{"formula": "CdZn7S7Se", "sg": "P3m1", "xc": "PBEsol", "calculated band gap Eg [eV]": 0.73}
{"formula": "hexagonal MnGe", "sg": "P6/mmm", "case": "antiferromagnetic order between adjacent (0001) planes", "experimental value": "MnGe (P213): band gap 0 eV (a metal, no gap)", "xc": "LDA+SOC", "calculated band gap Eg [eV]": 0.00}
{"formula": "orthorhombic LaYCo", "sg": "Immm", "xc": "PBEsol", "calculated band gap Eg [eV]": 0.00}
{"formula": "Ti4GaSn", "sg": "P-6m2", "xc": "HSE06", "calculated band gap Eg [eV]": 0.00}
{"formula": "K4Na2SbBi", "sg": "P-6m2", "xc": "evGW0@r2SCAN", "calculated band gap Eg [eV]": 0.90}
{"formula": "LaSc3Co4Ge2Si2", "sg": "I4mm", "case": "-1% biaxial strain in the (001) plane", "xc": "r2SCAN", "calculated band gap Eg [eV]": 0.00}
{"formula": "tetragonal C6H8FNTe2", "sg": "P4_1", "xc": "HSEsol", "calculated band gap Eg [eV]": 2.60}
{"formula": "Cs2K2HfS4", "sg": "C222", "xc": "HSE06", "calculated band gap Eg [eV]": 3.54}
{"formula": "Mo4S2Te3Se3", "sg": "Pm", "xc": "HSE06", "calculated band gap Eg [eV]": 1.05}
{"formula": "tetragonal ordered LaAs2O4Br0.5Cl0.5", "sg": "I4/mmm", "xc": "M06-SX", "calculated band gap Eg [eV]": 1.37}
{"formula": "orthorhombic ordered Cd0.75Mg0.25S0.5Te0.5", "sg": "Pmm2", "case": "ε_biax = +0.8% in the (100) plane", "xc": "PBEsol", "calculated band gap Eg [eV]": 0.76}
{"formula": "In8Al2P8BiSb", "sg": "Pm", "case": "-1% biaxial strain in the (010) plane", "xc": "HSE12s", "calculated band gap Eg [eV]": 0.59}
{"formula": "tetragonal Li3PSe4", "sg": "I-42m", "xc": "HSE06", "calculated band gap Eg [eV]": 3.02}
{"formula": "rhombohedral ordered Ti0.75Zr0.25S2", "sg": "R-3m", "xc": "r2SCAN0", "calculated band gap Eg [eV]": 1.64}
{"formula": "tetragonal Ti3P", "sg": "I-4", "xc": "r2SCAN", "calculated band gap Eg [eV]": 0.00}
{"formula": "Ba5SnS6", "sg": "C2/m", "case": "+1.5% biaxial strain in the (100) plane", "xc": "HSE06", "calculated band gap Eg [eV]": 2.67}
{"formula": "tetragonal Hf2VPb", "sg": "P4/mmm", "xc": "LDA", "calculated band gap Eg [eV]": 0.00}
{"formula": "orthorhombic ordered Zn0.75Mg0.25S", "sg": "Cmmm", "experimental value": "Zn0.75Mg0.25S (alloy, P63mc): band gap 3.95 eV (film, 300 K, optical transmission)", "xc": "LMBJ", "calculated band gap Eg [eV]": 1.33}
{"formula": "Rh2Pd2SbAs", "sg": "P4mm", "case": "+2% uniaxial strain along [110]", "xc": "HSE06", "calculated band gap Eg [eV]": 0.00}
{"formula": "monoclinic TaAs2", "sg": "C2/m", "case": "under +1.5% shear between [010] and [001]", "xc": "PBEsol", "calculated band gap Eg [eV]": 0.00}
{"formula": "Ta3W2Mo3", "sg": "Immm", "case": "+1.6% uniaxial strain along [010]", "xc": "OFR2", "calculated band gap Eg [eV]": 0.00}
{"formula": "Mn6B2Si", "sg": "Immm", "case": "-1.6% biaxial strain in the (100) plane", "xc": "r2SCAN", "calculated band gap Eg [eV]": 0.00}
{"formula": "monoclinic Li7Mg5Ni4Ag2", "sg": "Cm", "case": "+1% biaxial (001) strain at constant perpendicular cell length", "xc": "HSE06", "calculated band gap Eg [eV]": 0.00}
{"formula": "orthorhombic Nb5Cr", "sg": "Cmmm", "xc": "PBEsol", "calculated band gap Eg [eV]": 0.00}
{"formula": "L10 NbIr", "case": "+2% strain along the [001] axis, no transverse cell relaxation", "experimental value": "unstrained NbIr (phase not stated): band gap 0 eV (a metal, no gap)", "xc": "r2SCAN", "calculated band gap Eg [eV]": 0.00}
{"formula": "rhombohedral AgTmS2", "sg": "R-3m", "xc": "HSE06", "remark": "doubtful: the cells may be in different spin or electronic states, so their differences needn't come from the stated change", "calculated band gap Eg [eV]": 0.00}
{"formula": "trigonal Hf2TiS2Se4", "sg": "P-3m1", "xc": "HSE06", "calculated band gap Eg [eV]": 0.49}
{"formula": "tetragonal ordered In0.8Al0.2P0.6Sb0.4", "sg": "I-4m2", "xc": "r2SCANh", "calculated band gap Eg [eV]": 1.06}
{"formula": "Sn4Ge4SeSTe6", "sg": "Pm", "case": "+2% biaxial strain in the (001) plane", "xc": "optPBE-vdW", "calculated band gap Eg [eV]": 0.30}
{"formula": "cubic Tl3SbBr6", "sg": "Fm-3m", "xc": "r2SCAN", "calculated band gap Eg [eV]": 1.09}
{"formula": "Al3InP4S12Se4", "sg": "P1", "xc": "HSE06", "calculated band gap Eg [eV]": 3.12}
{"formula": "tetragonal ordered Hg0.2Zn0.8S0.2Se0.8", "sg": "I-4m2", "xc": "HSE06", "calculated band gap Eg [eV]": 1.77}